Simulation summary

- Ga3AlAs4 (#25), +1% uniaxial strain along [100]: GGA-PBEsol a 4.050 angstrom, unit-cell parameter b 8.023 angstrom, c-axis lattice parameter 5.629 angstrom, ρ 4.864 g/cm3, mean nearest-neighbor separation 2.453 angstrom, minimum first-shell distance around As 2.451 angstrom
- K2ZrWO6 (#123): r²SCAN a 4.034 angstrom, c-axis lattice parameter 8.187 angstrom, ρ 5.600 g/cm3, mean nearest-neighbor separation 2.132 angstrom, minimum first-shell distance around O 1.862 angstrom, largest O–ligand distance in the first coordination shell 2.017 angstrom
- Cs7CrAs4 (#31): GGA-PBE a 10.97 angstrom, unit-cell parameter b 13.02 angstrom, c-axis lattice parameter 8.892 angstrom
- trirutile-type MgTa2O6, -0.8% uniaxial strain along [001]: GGA-PBEsol a 4.739 angstrom, c-axis lattice parameter 9.108 angstrom, ρ 7.828 g/cm3, mean nearest-neighbor separation 1.987 angstrom, minimum first-shell distance around Mg 2.077 angstrom, largest Mg–ligand distance in the first coordination shell 2.094 angstrom; vs experiment: unstrained MgTa2O6 (tri-rutile, P42/mnm): a = 4.719, c = 9.2 Å (powder, diffraction)
- Al2B3N4P (#8), at 3 GPa: rev-vdW-DF2 a 21.92 angstrom, unit-cell parameter b 2.876 angstrom, c-axis lattice parameter 3.384 angstrom, ρ 2.701 g/cm3, mean nearest-neighbor separation 1.540 angstrom, minimum first-shell distance around B 1.390 angstrom
- CuPt-ordered InGaSb2 (R3m), -2.4% biaxial strain in the (0001) plane: GGA-PBE a 4.425 angstrom, c-axis lattice parameter 22.52 angstrom, ρ 5.582 g/cm3, mean nearest-neighbor separation 2.711 angstrom, minimum first-shell distance around Sb 2.681 angstrom, largest Sb–ligand distance in the first coordination shell 2.850 angstrom
- Ca6PAsCl6 (#123): GGA-PBE a 5.748 angstrom, c-axis lattice parameter 11.49 angstrom, ρ 2.445 g/cm3, mean nearest-neighbor separation 2.858 angstrom
- LaAlO3 (#74), -2% biaxial strain in the (001) plane: GGA-PBEsol a 5.238 angstrom, unit-cell parameter b 7.397 angstrom, c-axis lattice parameter 5.432 angstrom, ρ 6.750 g/cm3, mean nearest-neighbor separation 1.997 angstrom, minimum first-shell distance around La 2.466 angstrom; vs experiment: unstrained LaAlO3 (perovskite, R-3c): density 6.532 g/cm³ (from unit-cell volume)
- CaCu2Si2 (I4/mmm), at 6 GPa: LDA a 3.900 angstrom, c-axis lattice parameter 9.602 angstrom, ρ 5.079 g/cm3, mean nearest-neighbor separation 2.445 angstrom, minimum first-shell distance around Ca 2.989 angstrom, largest Ca–ligand distance in the first coordination shell 3.093 angstrom; vs experiment: CaCu2Si2 (ThCr2Si2 type, I4/mmm) at ambient pressure: a = 4.04, c = 10 Å
- Ca3P2 (#164), +2% uniaxial strain along [11-20]: GGA-PBEsol a 4.759 angstrom, c-axis lattice parameter 6.345 angstrom, ρ 2.416 g/cm3, mean nearest-neighbor separation 2.870 angstrom, minimum first-shell distance around Ca 2.823 angstrom, largest Ca–ligand distance in the first coordination shell 3.428 angstrom; vs experiment: unstrained Ca3P2 (trigonal, R3m): density 2.51 g/cm³
- WMoO6 (#6): rev-vdW-DF2 a 3.842 angstrom, unit-cell parameter b 3.740 angstrom, c-axis lattice parameter 7.292 angstrom, ρ 6.128 g/cm3, mean nearest-neighbor separation 1.788 angstrom, interaxial angle β in the conventional cell 103.6 deg
- Sb2S2Te (#139), at 2 GPa: GGA-PBE a 4.478 angstrom, c-axis lattice parameter 12.44 angstrom, ρ 5.795 g/cm3, mean nearest-neighbor separation 2.844 angstrom, minimum first-shell distance around Te 3.582 angstrom, largest Te–ligand distance in the first coordination shell 3.832 angstrom
- TaTe4 (#124): GGA-PBEsol a 6.480 angstrom, c-axis lattice parameter 6.776 angstrom, ρ 8.068 g/cm3, mean nearest-neighbor separation 2.862 angstrom; vs experiment: a = 6.51, c = 6.81 Å (powder X-ray diffraction)
- MoSnS4 (#65), at 1 GPa: r²SCAN a 8.006 angstrom, unit-cell parameter b 8.098 angstrom, c-axis lattice parameter 3.873 angstrom, ρ 4.535 g/cm3, mean nearest-neighbor separation 2.417 angstrom, minimum first-shell distance around S 2.370 angstrom
- InGa4Al3Sb8 (R3m): GGA-PBEsol a 4.376 angstrom, c-axis lattice parameter 85.64 angstrom, ρ 5.081 g/cm3, mean nearest-neighbor separation 2.664 angstrom, minimum first-shell distance around Sb 2.640 angstrom, largest Sb–ligand distance in the first coordination shell 2.812 angstrom
- VNbO4 (Cmmm): GGA-PBEsol a 6.570 angstrom, unit-cell parameter b 6.665 angstrom, c-axis lattice parameter 2.951 angstrom, ρ 5.341 g/cm3, mean nearest-neighbor separation 1.970 angstrom, minimum first-shell distance around V 1.960 angstrom
- Ge2Ga2O5 (#164): rev-vdW-DF2 a 3.104 angstrom, c-axis lattice parameter 12.83 angstrom, ρ 5.659 g/cm3, mean nearest-neighbor separation 2.133 angstrom
- FeCoB2 (#31), +2% biaxial strain in the (001) plane: GGA-PBEsol a 3.047 angstrom, unit-cell parameter b 5.346 angstrom, c-axis lattice parameter 3.871 angstrom, ρ 7.183 g/cm3, mean nearest-neighbor separation 1.957 angstrom, minimum first-shell distance around B 1.829 angstrom
- TiV2NbO8 (#47): GGA-PBEsol a 2.927 angstrom, unit-cell parameter b 6.512 angstrom, c-axis lattice parameter 6.566 angstrom, ρ 4.918 g/cm3, mean nearest-neighbor separation 1.953 angstrom, minimum first-shell distance around V 1.949 angstrom
- TiTaAl6 (Cmmm), -3% biaxial strain in the (001) plane: GGA-PBEsol a 5.239 angstrom, unit-cell parameter b 8.293 angstrom, c-axis lattice parameter 5.448 angstrom, ρ 5.482 g/cm3, mean nearest-neighbor separation 2.620 angstrom, minimum first-shell distance around Ti 2.620 angstrom
- MnCoSeTe (P3m1): GGA-PBEsol a 3.743 angstrom, c-axis lattice parameter 5.574 angstrom, ρ 7.867 g/cm3, mean nearest-neighbor separation 2.516 angstrom, minimum first-shell distance around Co 2.467 angstrom, largest Co–ligand distance in the first coordination shell 2.608 angstrom
- HfSi3O8 (#42), at 3 GPa: GGA-PBEsol a 5.433 angstrom, unit-cell parameter b 12.84 angstrom, c-axis lattice parameter 13.68 angstrom, ρ 2.720 g/cm3, mean nearest-neighbor separation 1.630 angstrom, minimum first-shell distance around Si 1.601 angstrom
- klockmannite CuSe (P63/mmc), +2% uniaxial strain along [0001]: GGA-PBEsol a 3.958 angstrom, c-axis lattice parameter 17.55 angstrom, ρ 5.964 g/cm3, mean nearest-neighbor separation 2.355 angstrom, minimum first-shell distance around Cu 2.285 angstrom, largest Cu–ligand distance in the first coordination shell 2.476 angstrom; vs experiment: unstrained CuSe (P63/mmc): a = 3.939, c = 17.25 Å (powder, X-ray diffraction); unstrained CuSe (klockmannite, P63/mmc): density 5.99 g/cm³ (natural mineral)
- β-Y2Si2O7 (C2/m), +1.6% uniaxial strain along [001]: GGA-PBE a 6.889 angstrom, unit-cell parameter b 9.005 angstrom, c-axis lattice parameter 4.858 angstrom, ρ 3.899 g/cm3, mean nearest-neighbor separation 1.757 angstrom, minimum first-shell distance around O 1.642 angstrom; vs experiment: Y2Si2O7 (C2/m): a = 6.873, b = 8.97, c = 4.718 Å (298 K, on the paper's own axes); unstrained Y2Si2O7 (keiviite, monoclinic, thortveitite group, C2/m): density 4.05 g/cm³
- PdAuSn8 (C222): r²SCAN a 6.500 angstrom, unit-cell parameter b 11.84 angstrom, c-axis lattice parameter 6.457 angstrom, ρ 8.375 g/cm3, mean nearest-neighbor separation 2.819 angstrom, minimum first-shell distance around Pd 2.799 angstrom
- CdSnO2 (P4/nmm): r2SCAN+D3(BJ) a 4.011 angstrom, c-axis lattice parameter 7.908 angstrom, ρ 6.869 g/cm3, mean nearest-neighbor separation 2.223 angstrom, minimum first-shell distance around Cd 2.207 angstrom, largest Cd–ligand distance in the first coordination shell 2.207 angstrom
- SnSi5C2Ge4 (#8), +2.4% uniaxial strain along [100]: GGA-PBE a 16.75 angstrom, unit-cell parameter b 3.718 angstrom, c-axis lattice parameter 7.495 angstrom, ρ 4.196 g/cm3, mean nearest-neighbor separation 2.156 angstrom, minimum first-shell distance around C 1.918 angstrom
- ZrTaMn (#74), -2% biaxial strain in the (010) plane: GGA-PBE a 5.135 angstrom, unit-cell parameter b 5.668 angstrom, c-axis lattice parameter 7.005 angstrom, ρ 10.66 g/cm3, mean nearest-neighbor separation 2.674 angstrom, minimum first-shell distance around Mn 2.568 angstrom
- HfMn4P2 (#31): GGA-PBE a 3.645 angstrom, unit-cell parameter b 6.857 angstrom, c-axis lattice parameter 6.854 angstrom
- Sr2AlTaS6 (#12): GGA-PBEsol a 11.51 angstrom, unit-cell parameter b 6.639 angstrom, c-axis lattice parameter 6.798 angstrom, ρ 4.546 g/cm3, mean nearest-neighbor separation 2.495 angstrom, interaxial angle β in the conventional cell 125.9 deg
- SnSi2O6 (#5), at 16 GPa: LDA a 7.389 angstrom, unit-cell parameter b 4.566 angstrom, c-axis lattice parameter 5.340 angstrom, ρ 5.080 g/cm3, mean nearest-neighbor separation 1.643 angstrom, minimum first-shell distance around O 1.590 angstrom
- ScVSi2 (#51), at 2.5 GPa: GGA-PBE a 4.132 angstrom, unit-cell parameter b 7.042 angstrom, c-axis lattice parameter 4.114 angstrom, ρ 4.219 g/cm3, mean nearest-neighbor separation 2.588 angstrom, minimum first-shell distance around V 2.537 angstrom